Simulation summary

Cu2 Li1 S4 Sb1 in No. 121; PBEsol; mean atomic volume: 19.7 Å3/atom
ordered In₀.₅Ga₀.₅N in No. 166, on the lattice of ScGaN2; PBEsol; avg. NN distance rNN: 2.144 angstrom; In-site bond length averaged over the 6 nearest neighbours: 2.241 angstrom
B4 Hf1 Sc1 in No. 71; PBEsol; bulk modulus B0: 232 GPa
Ti2MoAlN2 in Imm2; PBEsol; Debye temperature derived from elastic moduli: 546.3 K
ordered Ba₀.₂₅Ca₀.₇₅S in No. 65; HSE06; theoretical band gap Eg: 3.20 eV
rhombohedral KNbO3 in R3m; MS-PBEl; mean atomic volume: 13.5 Å3/atom [experimental value: KNbO3 (P4mm): volume = 12.98 Å³/atom (diffraction)]
ordered Mg₀.₅Zn₀.₅O in No. 160, +2% biaxial strain in the (0001) plane, other dimensions held; PBEsol; strain energy: 8.583 meV atom⁻¹; mean in-plane normal stress in the tension-positive convention: 5.872 GPa
Lu2S2Te in Immm; PBEsol; isotropic aggregate VS: 2.068 km/s; Debye temperature derived from elastic moduli: 227.6 K
TaCo2P2 in P-3m1, on the lattice of ZrCo2P2; PBEsol; theoretical band gap Eg: 0.00 eV
Ge1 Ru1 Ti1 in No. 189; SOGGA; mean atomic volume: 14.6 Å3/atom
MgYNS in P4/mmm; r2SCAN (remark: doubtful: two programs disagree under PBEsol); mean high-frequency relative permittivity: 6.901; isotropically averaged refractive index n(λ → ∞): 2.627
Ag1 La2 Si3 in No. 187; r2SCAN; ρab (phonon-limited, 300 K): 41.24 micro-ohm cm; phonon-limited electrical resistivity ρc at 300 K: 313.2 micro-ohm cm; electronic mean free path ℓ at 300 K: 3.331 nm
Ca2 Cu1 O3 in No. 71, +1.5% uniaxial strain along [001], other dimensions held; PBEsol; lowest optical phonon frequency at Γ (imaginary shown as negative): 159.3 1/cm
tetragonal Fe2B in I4/mcm, at 8 GPa; r2SCAN (remark: without LO-TO splitting); maximum zone-center phonon frequency (no LO-TO splitting): 605 1/cm
InAl3P3Bi in P3m1; PBEsol; bulk modulus B0: 66 GPa
ordered AlP₀.₇₅As₀.₂₅ in No. 115, +1% biaxial strain in the (001) plane; GFN1-xTB (tight binding) (remark: without LO-TO splitting); maximum zone-center phonon frequency (no LO-TO splitting): 412 1/cm